Formula & Symmetry & Case & Functional & Calculated band gap [eV] & experiment \\
\hline
Sc$_2$O$_3$ & R$\bar{3}$c & - & HSEsol & 6.0 & Sc2O3 (Ia-3): band gap 5.7 eV \\
HgYCsSe$_3$ & Cmcm & - & GW (G0W0 from HSE06) & 2.8 & band gap 2.54 eV (orthorhombic, single crystal, (001) face, measured on (001) crystal face) \\
Cd2Zn2Hg2S3Se3 & P1 & - & PBEsol & 0.3 & - \\
In3GaPSb3 & Pm & on the lattice of In3GaAsSb3 & HSE12s & 0.2 & - \\
ZnGeP$_2$ & Aem2 & - & EV93 & 0.5 & ZnGeP2 (chalcopyrite, I-42d): band gap 2.2 eV (298 K) \\
Ru6CuRhAl16 & C2/m & +1% biaxial strain in the (001) plane & BEEF-vdW & 0.0 & - \\
TiZrHfTe$_6$ & Cm & +1% [010] uniaxial strain & HSE06+D3(BJ) & 0.0 & - \\
SnIn$_7$Pt$_4$Rh$_2$ & Pm & - & AM05 & 0.0 & - \\
Pd6CuAu & P2/m & - & LAK & 0.0 & - \\
Ti$_2$S & P6$_3$/mmc & at the lattice parameters of Ti$_2$Se & r2SCAN+SOC & 0.0 & unstrained Ti2S (Pnnm): band gap 0 eV (metallic, no gap) \\
1T-PtS$_2$ & - & under +4.5% shear between [11$\bar{2}$0] and [0001] & LDA & 0.5 & unstrained PtS2 (P-3m1): band gap 0.7 eV (powder, quoted from Hulliger) \\
InSiO$_3$ & P$\bar{3}$1m & - & HSE06 & 3.3 & - \\
BiSnS & C2/m & at 1.5 GPa & TM & 0.0 & - \\
PdHfSc$_2$ & P4/mmm & - & HSE06 & 0.0 & - \\
Cd$_5$MgS$_4$Te$_2$ & P3m1 & - & SCAN & 0.2 & - \\
Au$_4$Ti & C2/m & - & PBEsol & 0.0 & - \\
rock-salt PbSe & Fm$\bar{3}$m & at 2 GPa & TPSS & 0.3 & PbSe (Fm-3m) at ambient pressure: band gap 0.28 eV (direct) \\
Zn$_4$CdS$_3$Se$_2$ & I$\bar{4}$m2 & - & HSE06 & 2.5 & - \\
Ta3NbW2Ru2 & Pmm2 & - & HSE06 & 0.0 & - \\
C20H12F2N4O4 & C2/c & +1.5% biaxial strain in the (100) plane & RS-DDH & 3.7 & - \\
Ca$_2$GeS$_4$ & P2$_1$/m & - & B3LYP & 3.6 & - \\
C2H7N3O2 & P-1 & at 1 GPa & PBEsol+D3 & 3.7 & - \\
Al$_3$Ga$_4$PAs$_6$ & R3m & - & r2SCAN0 & 2.7 & - \\
SnTi$_2$HfS$_8$ & P3m1 & at 1 GPa & B3PW91 & 1.5 & - \\
CoNi3Se4 & P-43m & - & BLYP & 0.0 & - \\
TiAl$_2$N$_3$ & Cmmm & at the lattice parameters of Sc$_2$TiN$_3$ & r2SCAN-L & 0.0 & - \\
Al$_5$GaSbAs$_5$ & Pmm2 & - & rMS-RPBEl & 1.2 & - \\
Cu$_2$CaGeSe$_4$ & I$\bar{4}$ & - & N12-SX & 1.5 & - \\
Co2CuAl3 & P4/mmm & +1.5% biaxial strain in the (100) plane & HSE06 & 0.0 & - \\
WHfN$_2$ & P$\bar{6}$ & - & r2SCAN & 0.0 & - \\
Re$_3$TaTi & Fmm2 & - & WC & 0.0 & - \\
In$_2$SnSe$_2$Te$_2$ & Imm2 & - & HSE06 & 0.0 & - \\